Simulation summary

RhSb (P63/mmc)
functional: r²SCAN
volume: 19.2 Å³/atom
experiment: RhSb (Pnma): volume = 18.23 Å³/atom (diffraction)

SSe2TeZn4 (#65)
functional: GGA-PBEsol
formation energy: -0.36 eV/atom

B6PSb5 (#157), +3% shear strain between [11-20] and [0001]
functional: r²SCAN
lowest optical phonon at the zone centre (negative if imaginary): 103.4 cm⁻¹

MgZn4S4Te (R3m)
functional: LDA
remark: doubtful: it includes the strain energy of another functional's geometry
formation energy: -0.86 eV/atom

TaB (Cmcm), +1.5% uniaxial strain along [001], other dimensions held
functional: CHGNet 0.3.0 (machine-learned potential)
remark: without LO-TO splitting
highest zone-center phonon: 394 cm-1

ordered Mg0.5Zn0.5Se (#156)
functional: B1WC
computed smallest direct gap: 2.611 eV

InPtSi (#216)
functional: PET-MAD-S 1.6 (machine-learned potential)
shear modulus (Hill average): 20.68 GPa
Young's modulus (Hill average): 58.67 GPa
elastic constant C11: 150.2 GPa
elastic constant C12: 104.6 GPa
elastic constant C44: 19.38 GPa
Poisson's ratio (Hill average): 0.418

Si3Ti2V (#38)
functional: GGA-PBEsol
remark: without LO-TO splitting
highest zone-center phonon: 411 cm-1

K3TaSeTe3 (R3m), +0.8% uniaxial strain along [1-100]
functional: TASK
computed band gap: 2.25 eV

Nb2Ta5 (#166)
functional: GGA-PBEsol
density of states within about 0.2 eV of the Fermi level: 1.356 states/eV per atom
shear modulus (Hill average): 61.01 GPa
Young's modulus (Hill average): 166.1 GPa
elastic constant C11: 281.4 GPa
elastic constant C12: 159.0 GPa
elastic constant C13: 160.4 GPa

CaIn5Pt (#123)
functional: HSE
remark: doubtful: it includes the strain energy of another functional's geometry
formation energy: -0.48 eV/atom

La2AgAu (R3m)
functional: r²SCAN
resistivity times mean free path, ρλ (in the basal plane): 15.20 10⁻¹⁶ Ω m²
resistivity times mean free path, ρλ (along c): 22.28 10⁻¹⁶ Ω m²